Computed values

Compound, Space group, Case, Functional, Volume per atom [Å³/atom], experiment
bismuth antimonide BiSb2, "P-3m1, no. 164", -, r²SCAN+rVV10, 32.4, -
manganese iron nitride Mn2Fe2N, "P4/mmm, no. 123", -, r2SCAN meta-GGA, 11.5, -
TaH, Cccm, -, r2SCAN meta-GGA, 10.2, -
LiZnIn, P-6m2, -, GGA-PBEsol, 18.5, -
zinc-blende GaAs, -, -, r2SCAN meta-GGA, 22.8, volume = 22.59 Å³/atom (diffraction)
LiZr3PO5, "P3m1, no. 156", -, HSE06 hybrid DFT, 12.7, -
BiBr2Cl, C2/m, -, r²SCAN+rVV10, 34.1, -
cesium zirconium fluoride CsZrF5, "P4/m, no. 83", -, r²SCAN+rVV10, 20.4, -
Te, "I4/mmm, no. 139", -, r²SCAN+rVV10, 31.2, Te (P3121): volume = 33.99 Å³/atom (diffraction)
RbAlTiO4, Pnn2, no spin, r2SCAN meta-GGA, 17.0, -
intermetallic SrGa3, "I41/amd, no. 141", -, r²SCAN+rVV10, 22.1, -
intermetallic CsPt2Bi2, "P63/mmc, no. 194", -, r2SCAN meta-GGA, 29.9, -
intermetallic ThAu2Al2, "P4/nmm, no. 129", -, r2SCAN meta-GGA, 20.1, -
KZr3AsS4, P2/m, -, r²SCAN+rVV10, 24.5, -
potassium platinum sulfide K2PtS2, "Immm, no. 71", -, r2SCAN meta-GGA, 24.2, volume = 23.82 Å³/atom (diffraction)
calcium magnesium nitride CaMg2N2, "P-3m1, no. 164", -, HSE06 hybrid DFT, 13.0, -
rubidium terbium fluoride Rb3TbF6, "I4/m, no. 87", -, r2SCAN meta-GGA, 21.0, -
intermetallic YPd5Be2, "I4/mmm, no. 139", -, r2SCAN meta-GGA, 14.2, -
barium zinc antimonide Ba2Zn2Sb3, "I4/mmm, no. 139", -, r²SCAN+rVV10, 30.2, -
tantalum selenide Ta2Se, "P4/nmm, no. 129", -, r2SCAN meta-GGA, 19.5, volume = 18.67 Å³/atom (diffraction)
Ca2RhH6, P4/mmm, -, r2SCAN meta-GGA, 10.3, -
barium indium bismuth telluride Ba3In9BiTe2, "I4/mmm, no. 139", -, r²SCAN+rVV10, 32.5, -
intermetallic BaCu2Sn2, "I4/mmm, no. 139", -, r2SCAN meta-GGA, 23.9, -
sodium barium cobalt hydride NaBaCoH6, "P63mc, no. 186", -, r2SCAN meta-GGA, 11.4, -
intermetallic Pd10Pt12Cu5, "F-43m, no. 216", -, GGA-PBEsol, 14.2, -
strontium tantalum oxide SrTa2O6, "Pbam, no. 55", -, r2SCAN meta-GGA, 13.3, SrTa2O6 (Pnma): volume = 13.12 Å³/atom (diffraction)
KB2C4, Amm2, -, r2SCAN meta-GGA, 13.7, -
Y4C2SeI2, P-3m1, -, r²SCAN+rVV10, 23.8, -
mercury indium niobium fluoride HgIn2NbF6, "R-3, no. 148", -, r²SCAN+rVV10, 17.6, -
barium copper oxide BaCu2O2, "I41/amd, no. 141", -, r²SCAN+rVV10, 16.2, volume = 16.48 Å³/atom (diffraction)
calcium palladium germanide Ca4Pd7Ge6, "I4/mmm, no. 139", -, r2SCAN meta-GGA, 19.2, -
barium zinc silicide Ba2ZnSi, "P63/mmc, no. 194", -, r2SCAN meta-GGA, 37.4, -